Calculated properties

Crystal & Space group & System & Method & Remark & Result & measured \\
\hline
Pb4Sn2S3Se3 & C2/m & - & r2SCAN+rVV10 & - & calculated E$_g$ 0.2 eV & - \\
La$_5$Si$_2$O$_{12}$ & C2/m, No. 12 & - & HSEsol & - & calculated E$_g$ 0.0 eV & - \\
LiRhF$_4$ & Cmmm, No. 65 & uniaxial [010] strain of +2.4%, laterally clamped & PET-MAD-S 1.6 (machine-learned potential) & - & E$_{strained}$ − E$_{unstrained}$ 0.987 meV atom⁻¹; longitudinal stress in uniaxial tension (+) or compression (−) 1.088 GPa & - \\
Rb$_2$AuI & R$\bar{3}$m, No. 166 & - & GGA-PBEsol & - & average volume per atom 45 Å^3/atom & - \\
Ca$_2$CdO$_3$ & Immm, No. 71 & - & HSE & - & volumetric mass density 4.899 g/cm³; nearest-neighbor distance averaged over all atoms 2.381 Å; cell length a 3.386 Å; lattice parameter b 4.781 Å; c lattice constant 10.08 Å; Ca-site bond length averaged over the 6 nearest neighbours 2.384 Å & - \\
GaIn3As4 & P2/m & at 1.5 GPa & r²SCAN & - & lowest zone-center optical phonon frequency (negative if imaginary) 37.15 cm-1 & - \\
ordered Ba$_{0.25}$Sr$_{0.75}$LiSb & C2/m, No. 12 & - & PET-OMat-S (machine-learned potential) & - & average volume per atom 29 Å^3/atom & - \\
Ga$_2$AlAsSeS$_2$ & Cm, No. 8 & - & PBE0-1/3 & - & Voigt–Reuss–Hill shear modulus 28.93 GPa; Hill-averaged Young's modulus 72.04 GPa; maximum phonon frequency at Γ (simulation cell) 443.9 cm-1; ΔH$_{mix}$ relative to Ga$_2$AlAsSe$_3$ (Cm) and Ga$_2$AlAsS$_3$ (Cm) 11.80 meV atom⁻¹; ν$_H$ 0.245; longitudinal acoustic velocity (polycrystalline average) 4.644 km/s & - \\
SrCdAg5 & I-4m2 & - & TM & - & average volume per atom 20 Å^3/atom & - \\
SnGeMnTe$_4$ & Cm, No. 8 & - & r2SCAN+rVV10 & doubtful: it includes the strain energy of another functional's geometry & enthalpy of formation -0.2 eV per atom & - \\
WNbGeSi3 & P4/mmm & - & MS-B86bl & - & average volume per atom 14 Å^3/atom & - \\
In4P3Te & Pm-3m & - & TM & doubtful: the cell and its end members may not have kept one structure & ΔH$_{mix}$ relative to InTe (Fm$\bar{3}$m) and InP (Fm$\bar{3}$m) 83.29 meV atom⁻¹ & - \\
ordered Ta$_4$AlSi$_{0.5}$Ge$_{0.5}$ & P422, No. 89 & - & PET-OMat-S (machine-learned potential) & - & average volume per atom 17 Å^3/atom & - \\
KGeO6I & P312 & +1.2% uniaxial strain along [1-100] & r2SCAN+D3(BJ) & - & E$_{strained}$ − E$_{unstrained}$ 1.021 meV atom⁻¹; longitudinal stress in uniaxial tension (+) or compression (−) 1.890 GPa & - \\
Fr$_2$KYCl$_6$ & Fm$\bar{3}$m, No. 225 & - & r²SCAN & - & volumetric mass density 3.689 g/cm³; nearest-neighbor distance averaged over all atoms 2.934 Å; cell length a 11.23 Å; Cl-site bond length averaged over the 2 nearest neighbours 2.808 Å & - \\
CoNiTe$_2$O$_2$ & P4mm, No. 99 & -2.4% biaxial strain parallel to (001) & TASK & - & density of states within about 0.2 eV of the Fermi energy 0.599 states/eV per atom; spin polarization near E$_F$ 6.49 %; maximum atom-resolved spin moment 2.255 μ_B & - \\
Cs2HgPo2 & C2/m & +1.5% uniaxial strain along [001], other dimensions held & HSE & - & calculated direct band gap 1.857 eV & - \\
ordered Hf$_{0.5}$Zr$_{0.5}$Ni & Amm2, No. 38 & - & HSEsol+SOC & - & density of states within about 0.2 eV of the Fermi energy 0.440 states/eV per atom; average Fermi velocity 4.014 10⁵ m/s & - \\
TiGe$_3$C$_4$ & P3m1, No. 156 & - & LMBJ & - & hole effective mass m$_h$* harmonically averaged over directions 0.556 m_e & - \\
Bi$_2$Se$_3$ & C2/m, No. 12 & - & GFN1-xTB (tight binding) & - & average volume per atom 26 Å^3/atom & Bi2Se3 (R-3m): volume = 28.38 Å³/atom (diffraction) \\
LaPtGe$_3$ & I4mm, No. 107 & - & HSE12s & - & elastic constant C$_{33}$ 173.6 GPa; elastic constant C$_{44}$ 50.93 GPa; ν$_H$ 0.316; longitudinal acoustic velocity (polycrystalline average) 4.306 km/s; isotropic aggregate V$_S$ 2.234 km/s; Debye temperature from elastic constants 273.7 K & - \\
SrTiF$_5$ & C2/c, No. 15 & under an applied pressure of 3 GPa & r2SCAN+D3(BJ) & - & calculated E$_g$ 1.1 eV & - \\
BeHgS$_2$ & Pmc2$_1$, No. 26 & - & r2SCAN+D4 & - & one-third of the trace of the high-frequency dielectric tensor 6.636; orientationally averaged refractive index in the long-wavelength limit 2.576 & - \\
MgCaScIn & F-43m & - & HSE & - & enthalpy of formation -0.3 eV per atom & - \\
NiCuAl & Cmcm, No. 63 & - & GGA-PBEsol & - & lowest zone-center optical phonon frequency (negative if imaginary) 92.61 cm-1 & - \\
KSrCO$_3$F & P$\bar{6}$m2, No. 187 & -3% biaxial strain parallel to (0001) & GLLB-SC & - & calculated E$_g$ 8.8 eV & unstrained KSrCO3F (P-6m2): optical gap = 6.36 eV (single crystal, UV transmission cut-off wavelength) \\
Y$_2$FeZnC & P4/mmm, No. 123 & uniaxial [110] strain of +3.6%, laterally clamped & r²SCAN & - & density of states within about 0.2 eV of the Fermi energy 0.430 states/eV per atom; E$_{strained}$ − E$_{unstrained}$ 11.56 meV atom⁻¹; longitudinal stress in uniaxial tension (+) or compression (−) 5.578 GPa & - \\
HRhS$_2$ & Pmn2$_1$, No. 31 & +1% biaxial strain parallel to (010) & BEEF-vdW & - & average volume per atom 18 Å^3/atom & - \\
ZrNbSb & I4/mmm, No. 139 & +2% biaxial strain parallel to (100) & GGA-PBEsol & - & average volume per atom 21 Å^3/atom & - \\
Cu$_2$ZrTe$_3$ & C2/m, No. 12 & under an applied pressure of 2 GPa & r2SCAN-L & - & density of states within about 0.4 eV of the Fermi energy 0.111 states/eV per atom & - \\
Ta5Mo & Cmmm & - & HSE & - & lowest zone-center optical phonon frequency (negative if imaginary) 93.21 cm-1 & - \\
GaAl$_2$As$_3$ & Immm, No. 71 & - & GGA-PBEsol & without LO-TO splitting & highest optical phonon frequency at Γ 244 cm-1 & - \\